Crystal & Symmetry & Case & Theory & Result & measured \\
\hline
Mg2LaAs2 & P-3m1 & +4.5% biaxial strain in the (0001) plane & r2SCAN & εzz (z normal to the (0001) plane) -3.485 % & - \\
IrNiPd4 & Amm2 & +1.5% biaxial strain in the (001) plane & PBEsol & magnetic moment 0.32 μ_B/atom & - \\
W3Ir & Pm-3n & - & vdW-DF3-opt2 & V/N 15.6 Å^3/atom & - \\
WTi2SiC4 & P3m1 & - & r2SCAN & V/N 12.4 Å^3/atom & - \\
Ta6AlGaP & P-6 & on the lattice of Zr6AlGaP & MS0 & electronic density of states near the Fermi level (within about 0.2 eV) 0.647 states/eV per atom & - \\
TiSn2Pt2Se10 & C2/m & at 6 GPa & LDA & calculated E_gap 0.00 eV & - \\
hcp Ru & P63/mmc & - & SCAN+rVV10 & electronic density of states near the Fermi level (within about 0.2 eV) 0.734 states/eV per atom; avg. Fermi velocity vF 6.971 10⁵ m/s & - \\
Sn3ZrS3Se5 & P3m1 & - & rev-vdW-DF2 & V/N 24.9 Å^3/atom & - \\
Si2HCl5 & P2_1/c & - & TASK & mh* (harmonic average over directions) 3.477 m0 & - \\
Nb2Se & P4/nmm & +1% biaxial strain in the (001) plane & r2SCAN+D3(BJ) & V/N 19.0 Å^3/atom & unstrained Nb2Se (C2/m): volume = 18.51 Å³/atom (diffraction) \\
SnPt3Te8 & P-3m1 & +2% biaxial strain in the (0001) plane & r2SCAN+D3(BJ) & εzz (z normal to the (0001) plane) -2.393 % & - \\
SrCu2F6 & C2/m & - & r2SCAN & electronic density of states near the Fermi level (within about 0.2 eV) 0.294 states/eV per atom & - \\
zircon-type lanthanum vanadate & - & - & PBEsol & V/N 14.9 Å^3/atom & LaVO4 (P21/c): volume = 13.90 Å³/atom (293 K, diffraction) \\
ZnP2 & R3m & on the lattice of HgP2 & rev-vdW-DF2 & elastic constant C33 11.64 GPa; elastic constant C44 1.68 GPa; νH 0.208 & - \\
Rn & Im-3m & at 3 GPa & HSE06+D3 & calculated min. direct gap 5.733 eV & - \\
germanium phosphide & R-3m & - & rev-vdW-DF2 & V/N 21.8 Å^3/atom & GeP (C2/m): volume = 20.75 Å³/atom (90 K, diffraction) \\
BaAgCl6 & C2/m & - & PET-MAD-S 1.6 (machine-learned potential) & bulk modulus B 29 GPa & - \\
W2MoS4Te2 & Cm & +2% uniaxial strain along [010] & PET-MAD-S 1.6+D3(BJ) (machine-learned potential) & V/N 20.5 Å^3/atom & - \\
Pb5SnZnSe7 & R3m & - & r2SCAN & V/N 27.8 Å^3/atom & - \\
IrFeBi2O8 & Cmmm & - & r2SCAN & lattice parameter a 6.740 Å; lattice constant b 6.791 Å; cell length c 6.666 Å; ρ_calc 8.642 g cm⁻³; average nearest-neighbour interatomic distance 2.009 Å & - \\
HfTaSnTe6 & P3m1 & +3% uniaxial strain along [1-100] & r2SCAN+D3(BJ) & electronic density of states near the Fermi level (within about 0.2 eV) 0.419 states/eV per atom; strain energy Es 5.477 meV/atom; axial stress under uniaxial loading (tensile positive) 1.968 GPa & - \\
Ag5Al7 & Amm2 & - & r2SCAN & electronic density of states near the Fermi level (within about 0.4 eV) 0.278 states/eV per atom & - \\
Ca2ZnSn2 & C2/m & - & vdW-DF-C09 & electronic density of states near the Fermi level (within about 0.2 eV) 0.291 states/eV per atom & - \\
W5Al2C3 & R-3m & - & r2SCAN & V/N 12.8 Å^3/atom & - \\